When monoclinic Ba$_3$SiSe$_2$S$_2$O (Cm) is calculated with HSE06+BSE, the n$_{BSE}$(589 nm) is 2.478.
Experimentally, C (Fd-3m) has a refractive index of 2.41 (diamond, red light). When cubic C (carbon) (Fd$\bar{3}$m) is calculated with HSE06+BSE, the n$_{BSE}$(589 nm) is 2.518.
We ran HSE06+BSE on tetragonal ordered Mg$_{0.5}$Zn$_{0.5}$O (P4/mmm) ([110] axis strained by +3%, remaining dimensions unchanged) and found that its n$_{BSE}$(589 nm) is 2.061.
When monoclinic SrGa$_2$O$_4$ (strontium gallate) (C2) is calculated with HSE06+BSE, the n$_{BSE}$(589 nm) is 1.848.
When orthorhombic ordered Cd$_{0.25}$Mg$_{0.75}$O (Cmmm) is calculated with HSE06+BSE, the n$_{BSE}$(589 nm) is 1.969.
We ran G0W0+BSE on Sc2ZnSnO6 (R3) and found that its n$_{BSE}$(589 nm) is 2.113.
When monoclinic In$_2$Si$_2$O$_7$ (indium disilicate) (C2/m) ([001] axis strained by +2%, remaining dimensions unchanged) is calculated with HSE06+BSE, the n$_{BSE}$(589 nm) is 1.894.
We ran HSE06+BSE on rhombohedral ordered Ga$_{0.5}$Al$_{0.5}$N (R$\bar{3}$m) (under an applied pressure of 6 GPa) and found that its n$_{BSE}$(589 nm) is 2.414.
We ran HSE06+BSE on rhombohedral RaSrBr$_4$ (R$\bar{3}$m) (biaxially strained by +3% in the (0001) plane) and found that its n$_{BSE}$(589 nm) is 1.952.
When cubic ordered RbCl$_{0.25}$Br$_{0.75}$ (Pm$\bar{3}$m) ([110] axis strained by +2.4%, remaining dimensions unchanged) is calculated with HSE06+BSE, the n$_{BSE}$(589 nm) is 1.753.
In the lab, AgAlS2 (I-42d) shows a refractive index of 2.3 (chalcopyrite). When chalcopyrite AgAlS2 (I-42d) is calculated with HSE06+BSE, the n$_{BSE}$(589 nm) is 2.487.
We ran HSE06+BSE on rhombohedral CaMgTe$_2$ (R$\bar{3}$m) (biaxially strained by -3.6% in the (0001) plane) and found that its n$_{BSE}$(589 nm) is 3.114.
We ran HSE06+BSE on tetragonal ordered Mg$_{0.6}$Zn$_{0.4}$O (I4/mmm) (+3.6% shear deformation between [001] and [100]) and found that its n$_{BSE}$(589 nm) is 1.926.
Experiment gives Y2Si2O7 (phase not stated) a refractive index of 1.738 (at 589 nm, middle principal value). We ran HSE06+BSE on thortveitite-type yttrium pyrosilicate and found that its n$_{BSE}$(589 nm) is 1.847.
Measurements on GaAl2N3 (alloy, P63mc) find a refractive index of 2.174 (film, in the basal plane, prism coupling at 632.8 nm). When trigonal GaAl$_2$N$_3$ (P$\bar{3}$m1) (+2.4% shear deformation between [0001] and [1$\bar{1}$00]) is calculated with HSE06+BSE, the n$_{BSE}$(589 nm) is 2.499.
When monoclinic Rb$_2$YScS$_4$ (P2/m) is calculated with HSE06+BSE, the n$_{BSE}$(589 nm) is 2.501.